DFT results

At the GGA-PBEsol level, Mo2N (I4_1/amd, tetragonal) (under biaxial strain of -1.5% in the (001) plane) shows a strain normal to the (001) plane of 1.517 %.

At the PET-OMat-S (machine-learned potential) level, rutile SnO2 (P4_2/mnm, tetragonal) ((001) in-plane biaxial strain of +3%, no out-of-plane cell relaxation) shows an energy relative to the unstrained cell of 21.77 meV/atom and a mean in-plane stress, positive in tension of 8.404 GPa.

At the r²SCAN level, AgAs2 (Pa-3, cubic) (remark: doubtful: it includes the strain energy of another functional's geometry) shows an energy relative to the Pnnm structure of 48.61 meV/atom.

When SiC (4H, P63mc) is measured, the Young's modulus is 480 GPa (single crystal, 298 K, p-type layer, doubly-clamped beams, resonant beam frequency). When SiC (phase not stated) is measured, the shear modulus is 190 GPa (typical value). According to non-SCC DFTB (tight binding), 8H-SiC (P63mc) (started as P63mc) has a shear modulus (Hill average) of 186.4 GPa, a Young's modulus (Hill average) of 425.5 GPa, an elastic constant C11 of 460.9 GPa, an elastic constant C12 of 83.78 GPa, an elastic constant C13 of 49.23 GPa and an elastic constant C33 of 494.0 GPa.

At the vdW-DF level, ordered Ta0.5Nb0.5 (P2_1/m, monoclinic) shows a calculated band gap of 0.00 eV.

At the GGA-PBE level, ordered PbZr0.5Ti0.5O3 (Pmm2, orthorhombic) (under biaxial strain of -1.5% in the (001) plane) (remark: doubtful) shows a mean electron effective mass of 1.09 m_e.

According to GGA-PBEsol, FeCo6Pt (P4/mmm, tetragonal) (under biaxial strain of -0.75% in the (110) plane) has a net magnetic moment of 1.59 μB/atom.

At the PW91 level, NaBiS2 (R-3m, rhombohedral) shows a mean electron effective mass of 0.25 m_e.

At the DFT-LDA level, MgCu3O4 (P-43m, cubic) (under 16 GPa pressure) shows a density of states within about 0.2 eV of the Fermi level of 0.964 states/eV per atom and a largest spin moment on one atom of 0.000 μB.

At the GGA-PBEsol level, Si2N2O (Cmc21) (-0.8% biaxial strain in the (001) plane) shows a calculated smallest direct gap of 5.051 eV.

At the GGA-PBE level, CoNiGe4 (R-3m, rhombohedral) (+1% axial strain in the [0001] direction) shows a density of states within about 0.2 eV of the Fermi level of 0.325 states/eV per atom.

At the PBE+U level, CaScMn2O6 (Pmn2_1, orthorhombic) shows a lattice constant a of 7.519 Å, a lattice constant b of 5.477 Å and a lattice constant c of 5.220 Å.

According to r²SCAN, layered perovskite Sr2Nb2O7 (Cmc2_1, orthorhombic) (under biaxial strain of -1.5% in the (100) plane) has an energy relative to the unstrained cell of 3.660 meV/atom and a mean in-plane stress, positive in tension of -2.589 GPa.

At the PET-OMat-S (machine-learned potential) level, Cu2NiSn (Pm, monoclinic) shows a lowest optical phonon at the zone centre (negative if imaginary) of 91.30 cm⁻¹.

According to GGA-PBE, TiVCo2Si2 (Pmn21) (+0.75% biaxial strain in the (001) plane) has a longest distance from V to its first shell of neighbours of 2.865 Å and a strain normal to the (001) plane of -0.568 %.

When Fe (Im-3m) is measured, the shear modulus is 81.6 GPa (bcc), the Young's modulus is 212 GPa (polycrystal, 293 K, flexural resonance) and the C11 is 237 GPa (bcc, 250 K). According to GGA-PBEsol, α-Fe has a density of states within about 0.2 eV of the Fermi level of 0.928 states/eV per atom, a mean Fermi velocity of 4.068 10⁵ m/s, a spin polarisation near the Fermi level of 47.64 %, a shear modulus (Hill average) of 99.84 GPa, a Young's modulus (Hill average) of 260.5 GPa and an elastic constant C11 of 320.6 GPa.